vanadium dioxide [Cmcm, No. 63], (001) biaxial strain, ε = +0.75% by PET-OMat-S (machine-learned potential) -> atomic volume 13 Å³/atom [experiment: unstrained VO2 (P21/c): volume = 9.79 Å³/atom (diffraction)]
Ni₂FeRhO₆ [R3, No. 146], R3-type order, 75% pairs of dissimilar atoms by SevenNet-0 (machine-learned potential) -> atomic volume 10 Å³/atom
LaCoGe [P4/nmm], -1.5% biaxial strain in the (001) plane by PBEsol -> atomic volume 20 Å³/atom [experiment: unstrained LaCoGe (P4/nmm): volume = 20.60 Å³/atom (diffraction)]
cesium hexafluoromanganate(IV) [P3̄m1, No. 164], (0001) biaxial strain, ε = -2% by PET-OMat-S (machine-learned potential) -> atomic volume 19 Å³/atom
Al₁₀GaInN₁₀As₂ [P1, No. 1], uniaxially strained by +2% along [100] by PBEsol -> atomic volume 13 Å³/atom
AgRbSiF₆ [P312, No. 149] by LDA -> atomic volume 16 Å³/atom
Al₅Ni₆Si [Cmmm, No. 65] by r2SCAN -> atomic volume 12 Å³/atom
Al₃In₃P₄As₂ [P3m1, No. 156], (0001) biaxial strain, ε = +1% by PET-OMat-S (machine-learned potential) -> atomic volume 25 Å³/atom
Cu3Au-type SnPt₃, uniaxially strained by -1% along [111] by AM05 -> atomic volume 16 Å³/atom [experiment: unstrained SnPt3 (Pm-3m): volume = 16.00 Å³/atom (diffraction)]
FeCo3Ge [Cmcm], at 4 GPa by PBEsol -> atomic volume 11 Å³/atom
Ni₄PdCoPt₂Si₄ [Amm2, No. 38] by r2SCAN -> atomic volume 12 Å³/atom
Sn₃Ag₂GeTe₆ [C2/m, No. 12] by r2SCAN -> atomic volume 28 Å³/atom
Al₄P₃Sb [P4̄m2, No. 115] by PET-OMat-S (machine-learned potential) -> atomic volume 23 Å³/atom
Al₃N₂As [Cmc2₁, No. 36], (001) biaxial strain, ε = +2.25% by TM -> atomic volume 14 Å³/atom
ReW₃O₁₂ [I4mm, No. 107] by PBEsol -> atomic volume 14 Å³/atom
TaAl₂C₂ [C2/c, No. 15] by r2SCAN -> atomic volume 12 Å³/atom
Ca8Zn6CdSn [Cmmm] by PET-OMat-S (machine-learned potential) -> atomic volume 26 Å³/atom
Ba6AlSnSb [P-6] by PET-OMat-S (machine-learned potential) -> atomic volume 44 Å³/atom
C14H16Cu2N8S4 [P-1], at 2 GPa by r²SCAN+D3(BJ) -> atomic volume 10 Å³/atom [experiment: C14H16Cu2N8S4 (P-1) at ambient pressure: volume = 11.05 Å³/atom (100 K, diffraction)]
Bi₄Se₃Te₃ [R3m, No. 160], uniaxially strained by +1.6% along [112̄0] by PET-OMat-S+D3(BJ) (machine-learned potential) -> atomic volume 31 Å³/atom
ε-Bi2O3 [Pccn] by SevenNet-0+D3(BJ) (machine-learned potential) -> atomic volume 17 Å³/atom [experiment: volume = 17.62 Å³/atom (293 K, diffraction)]
Sc₅Ge₃ [P6₃/mcm, No. 193], (0001) biaxial strain, ε = +3% by PBEsol -> atomic volume 20 Å³/atom
InB₄NP₄ [R3m, No. 160] by HISS -> atomic volume 12 Å³/atom
CS2 [P42/mnm], at 1.5 GPa by r²SCAN+D3(BJ) -> atomic volume 23 Å³/atom